Simulation summary

PBEsol gives triclinic ordered Cu₂GeSe₀.₅S₂.₅ (space group P1) a volume of 18.4 Å3/atom.
r²SCAN+rVV10 gives B_C in cubic AuCTi₃ (space group Pm3̄m) (site fraction 1/8) a DOS near EF (about ±0.4 eV) of 0.548 states/eV per atom.
HSE06 gives a monoclinic ordered Mg₀.₅Cd₀.₅S₀.₅Se₀.₅(010) slab (space group Pm) (film thickness 18.7 Å) a calculated direct gap Eg,dir of 2.897 eV.
r²SCAN+SOC predicts that neutral Vac_Ca in tetragonal ordered CaPt₂Ga₁.₅Al₀.₅ (space group P4̄m2) (30-atom cell, μi = μi(pure element)) (remark: doubtful: it includes the strain energy of another functional's geometry) has a formation enthalpy of 3.42 eV.
HISS predicts that trigonal palladium ditelluride (space group P3̄m1) has a DOS near EF (about ±0.4 eV) of 0.349 states/eV per atom.
DSH predicts that a neutral O vacancy (site 5 of 5) in TaVO5 (space group Pmc21) (28-atom cell) (remark: doubtful) has a calculated width of the largest electronic gap close to EF of 3.539 eV.
HSE06 gives triclinic IrP₈Rh₃ (space group P1) a strong-absorption onset (α = 10 μm⁻¹) of 2.014 eV, a reflectance R at λ = 589 nm of 40.80 %, a 589 nm refractive index of 4.460, an optical extinction coefficient at a wavelength of 589 nm of 0.568, a 193 nm refractive index of 2.120 and an optical extinction coefficient at a wavelength of 193 nm of 2.495.
r²SCAN-L gives trigonal AlCuW (space group P3₁12) a calculated energy gap of 0.00 eV.
When Cd7Se2Te5 (alloy, F-43m) is measured, the band gap is 1.39 eV (film, 295 K, band-edge). r²SCAN+rVV10 predicts that Hg_Cd (site 4 of 7) in rhombohedral Cd₇Se₂Te₅ (space group R3m) (site fraction 1/21) has a calculated width of the largest electronic gap close to EF of 0.530 eV and a calculated electronic gap between occupied and empty levels of 0.530 eV.
PBEsol predicts that Na_Hf in hexagonal ordered Hf₀.₅Zr₀.₅N (space group P6̄m2) (site fraction 1/9) has a DOS near EF (about ±0.4 eV) of 0.256 states/eV per atom.
PBEsol predicts that the (110) surface of ScCrO4 (space group I41/amd) (7.2 Å film) has a vacuum work function of 5.18 eV.
HSEsol predicts that neutral Vac_In (12-fold site) in trigonal AgIn₅Y₃ (space group P31m) (27-atom host supercell) has a DOS near EF (about ±0.4 eV) of 0.351 states/eV per atom.
PET-OMAD-S (machine-learned potential) gives orthorhombic RhRuZr₂ (space group Amm2) a ΘD (elastic) of 315.9 K.
PBEsol gives Pt substituting for Ge in Mn3Ge (space group Pm-3m) (1 in 8) a DOS near EF (about ±0.4 eV) of 1.172 states/eV per atom, a spin polarization near the Fermi level of 37.37 %, a total magnetization of the cell of 36.97 μB and a maximum local spin moment of 1.758 μB.
r2SCAN predicts that W_Zr (next to 6 C) in trigonal C₃In₂N₃Zr₈ (space group P3̄m1) (site fraction 1/24) has a DOS near EF (about ±0.4 eV) of 0.285 states/eV per atom.
r2SCAN predicts that Mn2IrCo2CuAl2 (space group P-4m2) has a volume of 12.7 Å3/atom.
PBEsol gives neutral Va_Mo (next to 2 Mo and 6 V) in cubic Mo₅V₃ (space group Im3̄m) (32-atom host supercell) a DOS near EF (about ±0.4 eV) of 0.790 states/eV per atom.
BEEF-vdW predicts that a tetragonal BaGaZn₃(100) slab (space group I4mm) (film thickness 9.0 Å) (remark: doubtful: it includes the strain energy of another functional's geometry) has a surface energy of 0.67 J/m^2.
HSE06 gives neutral Cd_Hg (site 1 of 3) in tetragonal ordered Mg₀.₁₂₅Cd₀.₁₂₅Hg₀.₇₅S (space group P4̄2m) (32-atom host supercell) a calculated width of the largest electronic gap close to EF of 1.144 eV and a calculated electronic gap between occupied and empty levels of 1.144 eV.
MACE-MPA-0 (machine-learned potential) predicts that LaIr2O6 (space group P-31m) has a ΔEf of -1.68 eV atom⁻¹.
r2SCAN predicts that Ge_In (next to 4 Au, 3 Sb and 3 Sn) in monoclinic Au₄In₃Sb₄Sn (space group Cm) (site fraction 1/9) has a substitutional energy of 0.88 eV.
MS1 predicts that tetragonal CHfNZr (space group I4̄m2) has a DOS near EF (about ±0.2 eV) of 0.220 states/eV per atom.
TASK predicts that a two-dimensional crystal of rhombohedral O₃SnZr (space group R3̄) (3 layers thick) has an ionization energy of 5.24 eV.
r2SCAN gives tetragonal ordered Sc₀.₅In₀.₂₅Al₀.₂₅N (space group P4/mmm) an electron effective mass of 0.35 m₀.
PBEsol gives neutral Vac_Pt in monoclinic Ca₂Ge₂Pt (space group C2/m) (30-atom host supercell) a DOS near EF (about ±0.4 eV) of 0.441 states/eV per atom.
HSE06 gives Hf2TiZrO8 (space group I-4) (remark: doubtful: it includes the strain energy of another functional's geometry) an E_mix (ref. Hf₃ZrO₈ and Ti₃ZrO₈, both I4̄2m) of -29.31 meV/atom.
LDA gives the (111) surface of L12 TiAl3 (space group Pm-3m) (4.6 Å film) (remark: doubtful: it includes the strain energy of another functional's geometry) a surface energy of 1.49 J/m^2.
r2SCAN gives the (010) surface of In2F3 (space group C2/m) (8.6 Å film) an EA of 3.59 eV.
r2SCAN gives IrCo2Ag (space group R-3m) a volume of 13.4 Å3/atom.
LDA+U predicts that an orthorhombic Br₂Cl₂CuRb₂(100) slab (space group Cmce) (film thickness 8.1 Å) (remark: doubtful: it includes the strain energy of another functional's geometry) has a surface energy of 0.11 J/m^2.
HSE06 predicts that neutral Vac_Pd (site 1 of 3) in tetragonal AuCa₂Pd₃Si₄ (space group P4̄m2) (40-atom host supercell) has a DOS near EF (about ±0.4 eV) of 0.377 states/eV per atom.
r2SCAN predicts that Bi_Si (site 4 of 4) in monoclinic Ni₃RuSi₄Ti₄ (space group Pm) (site fraction 1/8) has a cell length a of 6.263 Å, a unit-cell edge length b of 3.758 Å, a length of lattice vector c of 7.103 Å, an average of the 9 shortest interatomic distances from the doping site of 2.694 Å and a volumetric strain based on volume per atom of 4.401 %.